formula & symmetry & system & theory & remark & result & expt. \\
\hline
ScInAl$_2$N$_4$ & P4mm, no. 99 & - & MS2 & - & hole conductivity effective mass (directional harmonic mean) 0.529 m_0 & - \\
chalcopyrite LiGaSe$_2$ & - & - & LDA & - & hole conductivity effective mass (directional harmonic mean) 0.414 m_0; G$_{Hill}$ 17.67 GPa; aggregate Young's modulus Y (VRH) 46.62 GPa; elastic stiffness c11 58.50 GPa; elastic stiffness c12 29.91 GPa & - \\
GaP & - & P = 0.5 GPa & GLLB-SC & - & hole conductivity effective mass (directional harmonic mean) 0.243 m_0 & GaP (F-43m) at ambient pressure: hole mass = 0.5 m_e (298 K) \\
C & Fd-3m, no. 227 & - & SCC-DFTB (tight binding) & - & hole conductivity effective mass (directional harmonic mean) 0.438 m_0 & hole mass = 1.1 m_e (diamond, single crystal, 1e+16 carriers per cm³, 300 K, type IIb, p-type, optical) \\
w-BN & - & +0.8% biaxial strain parallel to (11-20) & PBE & - & hole conductivity effective mass (directional harmonic mean) 0.689 m_0 & - \\
rock-salt ZnO & Fm-3m & at 6 GPa & PBEsol & - & hole conductivity effective mass (directional harmonic mean) 0.744 m_0; G$_{Hill}$ 77.33 GPa; aggregate Young's modulus Y (VRH) 207.1 GPa; elastic stiffness c11 306.1 GPa; elastic stiffness c12 168.9 GPa & ZnO (P63mc) at ambient pressure: Young's modulus = 123.5 GPa (polycrystal, 298 K); ZnO (wurtzite, P63mc) at ambient pressure: hole mass = 0.59 m_e, shear modulus = 46.3 GPa (single crystal, 298 K, Hill average from single-crystal constants, ultrasonic pulse) \\
TiSiC$_2$ & P-4m2, no. 115 & in the GeSiC$_2$ lattice & PBEsol & - & hole conductivity effective mass (directional harmonic mean) 1.167 m_0 & - \\
ScAl$_2$N$_3$ & P3m1, no. 156 & - & PBE & - & hole conductivity effective mass (directional harmonic mean) 1.784 m_0 & - \\
PbCdSe$_2$ & R-3m, no. 166 & - & LDA & doubtful: the gap is so narrow that the bands may be inverted & hole conductivity effective mass (directional harmonic mean) 0.389 m_0 & - \\
MgO & Fm-3m & -1.2% biaxial strain in the (111) plane & PBE & - & hole conductivity effective mass (directional harmonic mean) 0.857 m_0; energy difference ΔE with respect to the unstrained lattice 3.411 meV per atom; average in-plane stress (tensile positive) -4.764 GPa & - \\
Ga2AlP2Sb & I-4m2 & on the lattice of Ga2AlP2As & r2SCAN & - & hole conductivity effective mass (directional harmonic mean) 0.225 m_0 & - \\
hexagonal ZnS & - & uniaxial [0001] strain of -3% & PBE & - & hole conductivity effective mass (directional harmonic mean) 0.388 m_0; energy difference ΔE with respect to the unstrained lattice 7.139 meV per atom; σ$_{uniaxial}$ (tensile > 0) -3.550 GPa & unstrained ZnS (P63mc): hole mass = 1.4 m_e (along c, top) \\